DFT results

[DFT-r2SCAN] Zn3BeTe4 (P-4m2, no. 115): density = 5.492 g/cm³, mean distance to the nearest neighbour = 2.583 Å, lattice constant a = 4.237 Å, lattice constant c = 12.05 Å, mean distance from the Be site to its 4 nearest neighbours = 2.504 Å
[DFT-PBEsol] SnMg4SiO8 (F-43m, no. 216) (remark: doubtful): hole mass (harmonic mean over directions) = 3.393 m_e
[r2SCAN+rVV10] wolframite nickel tungsten oxide, (001) in-plane biaxial strain of +2%, no out-of-plane cell relaxation (remark: not the ground state): largest spin moment on one atom = 1.690 μB, energy relative to the unstrained cell = 9.981 meV/atom, mean in-plane stress, positive in tension = 7.237 GPa [expt.: NiWO4 (P2/c): ordered moment = 2.25 μB (for Ni, by neutron diffraction, on a single crystal)]
[DFT-HSE06] MgRh2Li (Fm-3m, no. 225): calculated band gap = 0.00 eV
[PET-OMat-S (machine-learned potential)] Sn2PtFeNb2 (I-42d, no. 122), (100) in-plane biaxial strain of +3%: volume = 19.9 Å³ per atom
[DFT-PBEsol] V4C3O (Cmmm, no. 65): lowest optical phonon at the zone centre (negative if imaginary) = 181.3 cm⁻¹, electron-phonon coupling constant λ = 0.634, electrons' mean free path at 300 K = 3.559 nm
[DFT-r2SCAN] Zn3BeS2Se2 (Cmm2, no. 35): longest distance from Be to its first shell of neighbours = 2.261 Å
[WC] Al2GaP2As (P3m1, no. 156), under an applied pressure of 0.5 GPa: calculated smallest direct gap = 1.536 eV
[r2SCAN+D3(BJ)-ATM] AgLuFr2Br6 (Fm-3m, no. 225), -1.5% axial strain in the [110] direction: energy relative to the unstrained cell = 0.729 meV/atom, uniaxial stress, positive in tension = -0.457 GPa
[DFT-r2SCAN] Au6Pd (P4/mmm): density of states within about 0.2 eV of the Fermi level = 0.276 states/eV per atom
[optPBE-vdW] Zr2Hf2S5Te3 (Pm, no. 6): volume = 27.0 Å³ per atom
[PET-MAD-S 1.6+D3(BJ) (machine-learned potential)] stannite HgCu2SiTe4 (remark: without LO-TO splitting): top optical phonon = 350 cm⁻¹
[DFT-r2SCAN] CdMg2O3 (Immm, no. 71): density = 4.757 g/cm³, mean distance to the nearest neighbour = 1.959 Å, lattice constant a = 3.001 Å
[r2SCAN+SOC] MoRuRhSi (I4/mmm): energy of formation = -0.46 eV per atom
[rigid-ion Morse (force field)] Ca4Zr3O10 (I4/mmm) (remark: without LO-TO splitting): top optical phonon = 940 cm⁻¹
[DFT-r2SCAN] TaRuPt4 (F-43m): energy of formation = -0.04 eV per atom